Computed values

Within SG4, Yb$_2$O$_2$S [P$\bar{3}$m1] (under 12 GPa) (remark: 4f levels left out) is found to have a calculated lowest direct band-gap energy E$_{dir}$ of 3.254 eV.
Within GGA-PBEsol, Mg$_3$Zn$_3$Se$_4$Te$_2$ [P3m1] is found to have a lowest zone-center optical phonon frequency (negative if imaginary) of 20.23 cm^-1.
KYIn$_2$Cl$_6$ [R3] (sheared by +4.5% between the [1$\bar{1}$00] and [0001] axes) was studied in HSE06 hybrid DFT, where its calculated bandgap energy equals 4.66 eV.
tetragonal BeAg2GeO4 [I-4, no. 82] was studied in HSE06 hybrid DFT, where its electron effective mass m* equals 0.35 m_e.
Within r2SCAN meta-GGA, Fe$_4$CoSn$_2$ [R$\bar{3}$m] is found to have a magnetization M of 1.68 μB per atom.
Within r²SCAN+SOC, La$_4$Zn$_2$Ga [R$\bar{3}$m] is found to have an E$_f$ of -0.31 eV/atom.
SrPbCu$_2$As$_2$ [P$\bar{3}$m1] was studied in PET-MAD-S 1.6 (machine-learned potential), where its E$_f$ equals -0.49 eV/atom.
Pd$_2$AgSn [P4/mmm] was studied in DFT-LDA, where its average DOS within approximately ±0.2 eV of the Fermi level equals 0.567 states/eV per atom and its average Fermi velocity equals 5.040 10⁵ m/s.
Within Tersoff (force field), orthorhombic tridymite (SiO$_2$) [C222$_1$] (-1% uniaxial strain parallel to [100]) is found to have a mean atomic volume of 15.6 A^3/atom. Measurements on unstrained SiO2 (C2221) find a volume of 15.08 Å³/atom (diffraction).
Within PET-MAD-S 1.6+D3(BJ) (machine-learned potential), NbP$_2$ [C2/m] (ε$_{biax}$ = +2% in the (001) plane) is found to have a mean atomic volume of 16.2 A^3/atom.
Within rSCAN, Pd$_2$AuIn [P4/mmm] (remark: doubtful: it includes the strain energy of another functional's geometry) is found to have an E$_f$ of -0.48 eV/atom.
TaInF3 [Pm-3m] was studied in HSE06 hybrid DFT (remark: doubtful: a missing or small moment may come from starting with too little spin, or none), where its calculated bandgap energy equals 0.00 eV.